PET-MAD-S 1.6 (machine-learned potential) predicts that CaC2 (calcium carbide) (R-3m) has an atomic volume of 17.2 Å^3/atom. As measured, CaC2 (P-1) has a volume of 16.32 Å³/atom (diffraction). PBE+D3(BJ) gives MoReSe4 (P-6m2) (at 1.5 GPa) an atomic volume of 18.8 Å^3/atom. SevenNet-l3i5 (machine-learned potential) gives LaYAl2O6 (P4/mmm) (+1.6% uniaxial deformation along [001]) an atomic volume of 10.8 Å^3/atom. PW91 predicts that In3GaSe4 (I-42m) has an atomic volume of 27.7 Å^3/atom. PBE+D3(BJ) predicts that NiTe2 (Pa-3) has an atomic volume of 21.1 Å^3/atom. In experiments on NiTe2 (P-3m1), the volume is 22.94 Å³/atom (diffraction). DFT (PBEsol) gives Li4Cr3NiO8 (R-3m) (remark: not the ground state) an atomic volume of 8.5 Å^3/atom. DFT (PBEsol) gives Li5SbO5 (C2/m) an atomic volume of 9.7 Å^3/atom. In experiments on it, the volume is 9.64 Å³/atom (diffraction). PET-MAD-S 1.6 (machine-learned potential) predicts that IrPt2NiSi2 (R-3m) (at 8 GPa) has an atomic volume of 14.1 Å^3/atom.